Q: What does CHGNet 0.3.0 (machine-learned potential) give for 8H-silicon carbide ((0001) in-plane biaxial strain of -1.5%)?
A: The strain energy is 4.724 meV/atom and the average in-plane stress (tensile positive) is -5.460 GPa.

Task: estimate the SevenNet-l3i5 (machine-learned potential) result for Ba2YCu3O8 (#123) ((001) in-plane biaxial strain of -3%).
Answer: atomic volume 12.4 Å³/atom

Task: estimate the DFT (PBEsol) result for Ba2Ag2PBi (#187).
Answer: ρ_calc 7.055 g/cc, avg. NN distance rNN 2.955 Å, lattice parameter along the a axis 4.708 Å and mean bond length between the Bi site and its 3 nearest neighbours 2.718 Å

Q: What does DFT (PBEsol) give for gamma-pentaniobium trisilicide ((11-20) in-plane biaxial strain of -2%) (remark: doubtful: the average over energy may be far from the value at the Fermi level itself, and can even change the other way)?
A: The density of states within about 0.4 eV of the Fermi energy is 0.679 states/eV per atom.

Task: estimate the PET-OMat-S (machine-learned potential) result for Al2B2N3P (Cm).
Answer: formation energy -0.55 eV/atom

Task: estimate the HSE06@PBE result for Cs2PtCl3I3 (#160).
Answer: calculated direct gap Eg,dir 2.116 eV

Q: What does DFT (PBE) give for YIn2GaO6 (#146) (+1% uniaxial strain parallel to [1-100]) (remark: doubtful)?
A: The reciprocal of the direction-averaged inverse hole effective mass is 1.859 m0.

Q: What does DFT (PBEsol) give for alpha-manganese telluride ((0001) in-plane biaxial strain of -3%)?
A: The magnetic moment per atom is 0.00 Bohr magnetons per atom.

Task: estimate the DFT-LDA result for ordered Sc0.75In0.25N (#166).
Answer: calculated E_gap 0.55 eV

Task: estimate the DFT-LDA result for InBAs2 (#115) ((001) in-plane biaxial strain of +3%).
Answer: calculated E_gap 0.00 eV

Task: estimate the DFT (PBEsol) result for Rb6AuCuO2 (#187) ((0001) in-plane biaxial strain of +3.6%).
Answer: atomic volume 35.7 Å³/atom

Task: estimate the DFT (PBE) result for rutile SnO2 (P42/mnm) (-0.75% uniaxial strain along [100]).
Answer: atomic volume 12.9 Å³/atom
Experimentally, unstrained SnO2 (P42/mnm) has a volume of 11.91 Å³/atom (diffraction).

Q: What does SCAN give for FeMoPBi (#156) (+1.12% [0001]/[1-100] shear strain)?
A: The magnetic moment per atom is 0.43 Bohr magnetons per atom.

Task: estimate the DFT (PBEsol) result for Sr2InNbO6 (#225).
Answer: atomic volume 13.5 Å³/atom
When Sr2InNbO6 (P21/c) is measured, the volume is 13.36 Å³/atom (diffraction).

Task: estimate the DFT (PBE) result for WMoO6 (Pmm2) (-1.5% uniaxial strain along [100]).
Answer: lattice parameter along the a axis 3.722 Å, lattice parameter b 7.517 Å, lattice parameter c 4.108 Å, ρ_calc 5.428 g/cc, avg. NN distance rNN 1.808 Å and shortest center-to-vertex distance in the W coordination polyhedron 1.738 Å

Q: What does RPBE give for ordered ZnSe0.5Te0.5 (#156)?
A: The atomic volume is 27.6 Å³/atom.